DFT results

Compound & Space group & System & Method & Result & expt. \\
\hline
intermetallic Nb$_{3}$Al$_{2}$ & P4/mbm & - & HISS & lowest optical phonon at the zone centre (negative if imaginary) 117.4 cm⁻¹ & - \\
LaYCu$_{2}$O$_{4}$ (lanthanum yttrium copper oxide) & P$\bar{3}$m1 & - & r2SCAN meta-GGA & lowest optical phonon at the zone centre (negative if imaginary) 33.51 cm⁻¹; mean electronic relative permittivity 4.625; long-wavelength refractive index (mean over directions) 2.151; birefringence (extraordinary less ordinary index) -0.140 & - \\
Ag$_{4}$Br$_{3}$I & Pm$\bar{3}$m & - & PET-OMAD-S (machine-learned potential) & highest zone-centre vibration of the computed cell 132.9 cm⁻¹ & - \\
Be$_{2}$Mg$_{2}$STe$_{3}$ & Pmm2 & - & BLYP+D4 & volume 25 Å³/atom & - \\
CuCrO$_{2}$ (copper chromium oxide) & Cmcm & - & DFT (PBEsol) & formation energy -1.4 eV/atom & CuCrO2 (delafossite 3R, R-3m): formation enthalpy -670.8 kJ/mol (powder, 298 K, third-law analysis of literature emf data with measured heat capacity) \\
Ca$_{4}$ClF$_{7}$ & Pm & - & r2SCAN meta-GGA & highest zone-centre vibration of the computed cell 422.9 cm⁻¹ & - \\
CoSi$_{2}$Al$_{6}$ & P$\bar{6}$2m & - & SCAN & formation energy -0.1 eV/atom & - \\
SnPtS$_{2}$Se$_{2}$ & C2/m & - & rVV10 & formation energy -0.4 eV/atom & - \\
TaVCo2Sb2 & P-4m2 & - & DFT (PBEsol) & formation energy -0.2 eV/atom & - \\
ZrTa$_{2}$NbSi$_{2}$ (zirconium tantalum niobium silicide) & Cm & - & MACE-MPA-0 (machine-learned potential) & lowest optical phonon at the zone centre (negative if imaginary) 82.17 cm⁻¹ & - \\
intermetallic YCu$_{4}$Ga$_{2}$ & I4/mmm & - & TM & density of states within about 0.2 eV of the Fermi level 0.344 states/eV per atom & - \\
Hf$_{2}$InN (hafnium indium nitride) & P6$_{3}$/mmc & (11$\bar{2}$0)-plane biaxial strain: +3% & r2SCAN meta-GGA & density of states within about 0.2 eV of the Fermi level 0.361 states/eV per atom; energy relative to the unstrained cell 28.42 meV/atom; mean in-plane stress, positive in tension 8.539 GPa & - \\
intermetallic ZrLiAg & P4/nmm & - & MACE-MPA-0 (machine-learned potential) & formation energy 0.0 eV/atom & - \\
intermetallic Pt$_{2}$Pd$_{3}$Li & P4/mmm & - & r²SCAN+SOC & density of states within about 0.4 eV of the Fermi level 1.054 states/eV per atom & - \\
GdAgO (gadolinium silver oxide) & P4/nmm & - & HISS & net magnetic moment 2.3 μB/atom & - \\
BaInP & P3m1 & - & DFT (PBEsol) & hole mass (harmonic mean over directions) 0.336 m_e; shear modulus (Hill average) 21.94 GPa; Young's modulus (Hill average) 55.15 GPa; elastic constant C11 72.31 GPa; elastic constant C12 18.58 GPa; elastic constant C13 27.59 GPa & - \\
MgZn$_{3}$O$_{4}$ (magnesium zinc oxide) & P3m1 & +0.75% strain applied along the [0001] axis & r2SCAN meta-GGA & volume 12 Å³/atom & - \\
HgAl$_{4}$As$_{4}$S & R3m & - & DFT (PBEsol) & theoretical band gap 1.1 eV & - \\
La$_{2}$AsSe & P4/mmm & - & r²SCAN+D3(BJ) & density of states within about 0.2 eV of the Fermi level 0.379 states/eV per atom; mean Fermi velocity 6.833 10⁵ m/s & - \\
LiGeN & P6$_{3}$mc & - & mBJ & theoretical smallest direct gap 2.918 eV & - \\
GaAlO$_{2}$ (gallium aluminum oxide) & R$\bar{3}$m & -2.4% strain applied along the [1$\bar{1}$00] axis & HSE06 hybrid DFT & volume 10 Å³/atom & - \\
intermetallic Co$_{4}$Cu$_{5}$ & I4/mmm & - & DFT (PBEsol) & volume 11 Å³/atom & - \\
beta-KrF$_{2}$ & - & at 1.5 gigapascals & rVV10 & volume 18 Å³/atom & - \\
Co2AlGe2 & P-3m1 & +1% biaxial strain in the (0001) plane & HSEsol+SOC & density of states within about 0.2 eV of the Fermi level 0.261 states/eV per atom; energy relative to the unstrained cell 2.183 meV/atom; mean in-plane stress, positive in tension 2.545 GPa & - \\
Hf$_{2}$TaSe$_{3}$Te$_{3}$ & P3m1 & - & rVV10 & elastic constant C33 45.96 GPa; elastic constant C44 13.26 GPa; Poisson's ratio (Hill average) 0.238 & - \\
calcium titanate-type MgAl$_{2}$O$_{4}$ & - & -0.5% strain applied along the [001] axis & DFT (PBEsol) & theoretical band gap 5.1 eV & - \\
D03 Fe$_{3}$Ge & - & -2.4% strain applied along the [111] axis & HSE06 hybrid DFT & theoretical band gap 0.0 eV & - \\
SiO2 & P-3m1 & - & HSE06+D3(BJ) & volume 9 Å³/atom & SiO2 (P3121): volume 12.58 Å³/atom (diffraction) \\
CdInPS & R3m & -1.2% strain applied along the [0001] axis & PBEsol0 & theoretical smallest direct gap 2.133 eV & - \\
intermetallic SrMg$_{2}$Al$_{2}$ & I4/mmm & - & optB86b-vdW & theoretical band gap 0.0 eV & - \\
intermetallic TaIrCu$_{2}$ & I4/mmm & - & HSE06 hybrid DFT & theoretical band gap 0.0 eV & - \\
intermetallic LaAgMgIn$_{4}$ & P4/mmm & - & PET-OMAD-S (machine-learned potential) & elastic Debye temperature 228.8 K & - \\